Computed values

According to LDA, a 2D slab of Ga₂TeSe in R3m, No. 160 (4 layers) has a theoretical energy gap of 0.29 eV. In experiments on GaTe0.5Se0.5 (alloy, monoclinic, C2/m), the band gap is 1.8 eV (nanostructure, photoluminescence).
At the PBEsol+D3(BJ)+SOC level, a 2D slab of BiSbSeTe₂ in R3m, No. 160 (3 layers) shows a theoretical energy gap of 0.00 eV.
According to LDA, the (001) surface of Cu2Sb in P4/nmm (12.3 Å film) has a theoretical energy gap of 0.00 eV. When bulk Cu2Sb (P4/nmm) is measured, the band gap is 0 eV (a metal, no gap).
At the revTPSS level, TiWAl₂Sn₂ in Cc, No. 9 shows a theoretical energy gap of 0.00 eV.
At the MS2 level, WGeSi in I4mm, No. 107 shows a theoretical energy gap of 0.00 eV.
According to LDA, Sr₄MoWCr₂O₁₂ in I4/mmm, No. 139 (remark: not the ground state) has a theoretical energy gap of 0.00 eV.
At the r2SCAN+D4 level, a 2D slab of BiInSe₃ in R3m, No. 160 (1 layer) shows a theoretical energy gap of 1.50 eV. As measured, BiInSe3 (alloy, R-3m) has a band gap of 0.85 eV (film, optical).
According to revPBE+D3(BJ), a (0001) slab of hexagonal diamond Sn (11.4 Å film, hydrogen-capped) (remark: doubtful: so small a gap may close between the k-points) has a theoretical energy gap of 0.05 eV. When bulk Sn (α (gray tin), Fd-3m) is measured, the band gap is 0.0 eV (zero-gap).